First-principles data

Formula & Space group & Case & experiment & Theory & Result \\
\hline
MgHfO3 & R3c & on the lattice of MgTiO3 & - & HSE06+BSE & binding energy of the first direct exciton 0.887 eV; first bright exciton energy EX 6.451 eV; n(589 nm) with excitonic effects 2.042 \\
Cu2AlBS4 & I-4 & - & - & DFT (r2SCAN) & ΔEf -0.72 eV atom⁻¹ \\
Cu6SnSb & Fm-3m & - & - & DFT-PBEsol & volume 14.0 A^3/atom \\
V5Cr3 & R32 & - & - & DFT (LDA) & calculated Eg 0.00 eV \\
ZnIn2Se4 (zinc indium selenide) & P-42m & +2% biaxial strain in the (001) plane, other dimensions held & unstrained ZnIn2Se4 (alloy, I-42m): smallest direct gap 1.82 eV & HISS & calculated Eg (direct) 2.132 eV; strain energy 6.175 meV/atom; average in-plane normal stress (+ tensile, − compressive) 1.743 GPa \\
TiNbSi2 & Immm & on the lattice of TiVSi2 & - & rev-vdW-DF2 & mean density of states in a window of roughly ±0.2 eV centred on EF 0.477 states/eV per atom; mean Fermi speed 5.545 10⁵ m/s \\
PdAuCu2 & R3m & - & - & PET-OMat-S (machine-learned potential) & ΔEf -0.02 eV atom⁻¹ \\
InHfZn & I4mm & - & - & r2SCAN+rVV10 & ΔEf -0.13 eV atom⁻¹ \\
CsZnCdBO3Cl2 & R3 & - & - & DFT (LDA) & electron band mass 0.51 m0 \\
chalcopyrite AgGaSe2 & I-42d & - & C44 21.2 GPa (inelastic neutron scattering), Debye temperature 156 K (chalcopyrite) & PET-OMAD-S (machine-learned potential) & second-order elastic constant C44 15.99 GPa; maximum zone-centre vibrational frequency of the computational cell 233.8 cm⁻¹; Voigt-Reuss-Hill Poisson ratio ν_VRH 0.378; polycrystalline P-wave velocity 3.664 km s⁻¹; transverse sound velocity vt of the polycrystalline aggregate 1.625 km s⁻¹; θD from elastic constants 188.5 K \\
ZrAlSe & P4/nmm & on the lattice of ZrGaSe & - & HISS & mean density of states in a window of roughly ±0.2 eV centred on EF 0.284 states/eV per atom \\
Ga2S3 (gallium(III) sulfide) & R-3c & - & Ga2S3 (monoclinic, Cc): band gap 3.05 eV (single crystal, 300 K, thermoreflectance) & WC & calculated Eg (direct) 0.630 eV \\